compound & space group & case & theory & remark & result & expt. \\
\hline
tetragonal CdPd5Se & P4/mmm & Pt substitutional on Pd (11-fold site), 10% Pt substitution & r2SCAN & - & density of states within about 0.4 eV of the Fermi level 0.336 states/eV per atom & - \\
orthorhombic ordered Sc0.6In0.2Al0.2N(010) surface & Imm2 & thickness t = 4.5 Å & HSE06 & - & ionization energy 4.50 eV & - \\
MnVSi2 & P21 & (100) surface, 4.6 Å film & PBE & - & electron affinity 4.37 eV & - \\
trigonal ordered Al0.125In0.875Te0.25Se0.375S0.375 & P3m1 & - & PBE+D3(BJ)+SOC & - & formation energy -0.46 eV per atom & - \\
Sb6Se2Te7 & C2/m & neutral Sb interstitial, 30-atom cell & r2SCAN+D3(BJ) & - & calculated gap between filled and empty levels 0.000 eV & - \\
B20 MnSi & P213 & - & PBE & - & volume 11.5 Å³ per atom & volume = 11.84 Å³/atom (diffraction) \\
orthorhombic CoNiPtSi6 & Imm2 & - & SevenNet-l3i5 (machine-learned potential) & - & formation energy -0.43 eV per atom & - \\
altaite (PbTe) & - & - & r2SCAN & - & calculated band gap 1.09 eV & band gap = 0.31 eV (cubic, 298 K) \\
trigonal Al2GeI2Pb & P3m1 & sheet, 1L & LDA & doubtful & work function 4.07 eV & - \\
tetragonal AlNi & P4/mmm & Fe substitutional on Ni, doped with 25% iron and biaxially strained by -1% in the (001) plane & LDA & - & density of states within about 0.4 eV of the Fermi level 0.534 states/eV per atom; spin polarisation near the Fermi level 8.41 %; net spin moment of the cell 0.552 μB; largest spin moment on one atom 0.505 μB & - \\
monoclinic ordered AgAl0.5Ga0.5SeTe & C2 & - & r2SCAN & doubtful: it includes the strain energy of another functional's geometry & energy of mixing from AgAlSeTe and AgGaSeTe in the I212121 structure 0.944 meV/atom & - \\
tetragonal Ga2IrLi & I4/mmm & biaxially strained by +1.5% in the (001) plane & PBEsol & - & density of states within about 0.4 eV of the Fermi level 0.387 states/eV per atom & - \\
PdTeSe & P3m1 & (11-20) surface, 3.9 Å film & r2SCAN & - & surface energy 0.39 J/m² & - \\
monoclinic CSi4(110) surface & C2/m & thickness t = 4.8 Å & PBE & - & surface energy 0.92 J/m² & - \\
cubic ordered BaZr0.5Ti0.5O3 & Fm-3m & - & PBEsol & - & electron effective mass 0.59 electron masses & - \\
WMoO6 & P4mm & neutral Mo-on-W antisite, 32-atom cell, from the pure elements & r2SCAN & doubtful: it includes the strain energy of another functional's geometry & formation energy 0.67 eV & - \\